Computed values

## Sn₃SiO₈ [Cmmm], at 5 GPa
GGA-PBE results
lattice constant a: 6.531 Å
lattice parameter b: 6.546 Å
c-axis lattice parameter: 6.186 Å
density: 6.432 g/cc
nearest-neighbor distance averaged over all atoms: 1.913 Å
minimum first-shell distance around Sn: 2.011 Å

## TiGeO4 [P21/c]
HSEsol results
theoretical energy band gap: 3.10 eV

## WMoS4, sheet, on the lattice of WMoSe4
PBE0@PBE results
theoretical energy band gap: 2.01 eV

## Fe (elemental iron) [Fm3̄m]
GGA-PBE results
remark: doubtful
average volume per atom: 10.3 Å3/atom
experiment: volume 11.58 Å³/atom (diffraction)

## WMoP₂I₂ [Pmc2₁], at 4 GPa
optB88-vdW results
near-Fermi-level density of states (DOS, window half-width ≈ 0.4 eV): 0.595 states/eV per atom

## ZrNbC₂ [R3̄m], +1.5% uniaxial strain along [0001]
optB88-vdW results
remark: doubtful: it includes the strain energy of another functional's geometry
total energy per atom referenced to zero strain: 2.145 meV atom⁻¹

## CoNi₂Pt [P2/m]
GGA-PBEsol results
total magnetic moment per atom: 0.88 μB/atom

## CdSnO3 [C2/m], on the lattice of ZnSnO3
GGA-PBEsol results
electron effective mass: 0.28 m_e

## MnFe₂ [C2/m]
revTPSS results
theoretical energy band gap: 0.00 eV

## Hf₄MnPb₂ [I4/mcm]
GGA-PBE results
lattice constant a: 10.96 Å
c-axis lattice parameter: 5.454 Å

## Ag₃Cu₂NiSn₂ [Pm]
PET-OMat-S (machine-learned potential) results
Voigt–Reuss–Hill shear modulus: 23.82 GPa
Young's modulus E in the Hill approximation: 65.47 GPa

## NbTi3Ge4 [Pmmm]
SCAN results
remark: doubtful: it includes the strain energy of another functional's geometry
formation energy: -0.49 eV per atom